Calculated properties

Calculations on BInP2 in P-4m2, No. 115 with MS2 yield a V/N of 18 Å³ per atom.
With MACE-MPA-0 (machine-learned potential), we obtain for GeO8Si2Sn in Cmm2, No. 35 a V/N of 10 Å³ per atom.
Calculations on 3R-molybdenum ditelluride with LDA yield a V/N of 25 Å³ per atom. As measured, MoTe2 (P63/mmc) has a volume of 24.96 Å³/atom (diffraction).
Calculations on N5Nb2Zr3 in R-3m, No. 166 with PET-OMAD-S (machine-learned potential) yield a V/N of 11 Å³ per atom.
Calculations on CaSrTi2O6 in P4mm with MACE-MPA-0 (machine-learned potential) yield a V/N of 12 Å³ per atom.
Calculations on Si2TaTi in Pm, No. 6 (under an applied pressure of 5 GPa) with PBE yield a V/N of 15 Å³ per atom.
Calculations on AgAl in P3m1 with PBEsol yield a V/N of 16 Å³ per atom. Experimentally, AgAl (R-3m) has a volume of 17.18 Å³/atom (diffraction).
With PBE, we obtain for O6Si2Sn in C2, No. 5 (uniaxial strain ε = -1% along [100]) a V/N of 15 Å³ per atom.
Calculations on C3Ge4Si7 in R3m, No. 160 with PET-MAD-S 1.6 (machine-learned potential) yield a V/N of 16 Å³ per atom.
Calculations on Ag2Al3Co2 in Cm, No. 8 (uniaxial strain ε = -2% along [001]) with PET-OMat-S (machine-learned potential) yield a V/N of 15 Å³ per atom.
With PBEsol, we obtain for AgCo2Cu3Sn2 in R3m, No. 160 a V/N of 14 Å³ per atom.
With PBE, we obtain for TiSiO4 (titanium orthosilicate) in F-43m, No. 216 a V/N of 21 Å³ per atom.
Calculations on O9Sr3Ti2Zr in P4/mmm, No. 123 (under an applied pressure of 2 GPa) with rigid-ion Morse (force field) yield a V/N of 13 Å³ per atom.
With PBE, we obtain for Ni6Si2Y3 in Im-3m, No. 229 a V/N of 15 Å³ per atom.
Calculations on rock salt yttrium arsenide with r²SCAN yield a V/N of 25 Å³ per atom. Measurements on YAs (Fm-3m) find a volume of 24.21 Å³/atom (diffraction).
With MACE-MPA-0 (machine-learned potential), we obtain for HfTi2SiO8 in C2/m (+1% biaxial strain in the (001) plane) a V/N of 10 Å³ per atom.
Calculations on cubic scandium nitride with SCAN yield a V/N of 11 Å³ per atom. As measured, ScN (Fm-3m) has a volume of 10.94 Å³/atom (diffraction).
With PBE+D3, we obtain for low cristobalite (silica) a V/N of 14 Å³ per atom. In experiments on it, the volume is 14.40 Å³/atom (338 K, diffraction).
With PET-OMat-S (machine-learned potential), we obtain for RbOs2O6 in Fd-3m (+2% biaxial strain in the (001) plane) a V/N of 15 Å³ per atom. Measurements on unstrained RbOs2O6 (Fd-3m) find a volume of 14.34 Å³/atom (2 K, diffraction).
With optB88-vdW, we obtain for MoS4Sn in Cm, No. 8 a V/N of 21 Å³ per atom.
Calculations on Cs6S6SnZn in Cm, No. 8 (+1.2% (100) biaxial strain) with PBEsol yield a V/N of 36 Å³ per atom.
Calculations on HgSTeZn in R3m, No. 160 with PET-OMat-S (machine-learned potential) yield a V/N of 28 Å³ per atom.
With r²SCAN, we obtain for HfSiO4 (hafnium silicate) in P-421m, No. 113 (under an applied pressure of 2.5 GPa) a V/N of 10 Å³ per atom. As measured, HfSiO4 (I41/amd) at ambient pressure has a volume of 10.73 Å³/atom (diffraction).
With PBEsol, we obtain for Fe4ScY in F-43m, No. 216 (-0.5% (001) biaxial strain) a V/N of 14 Å³ per atom.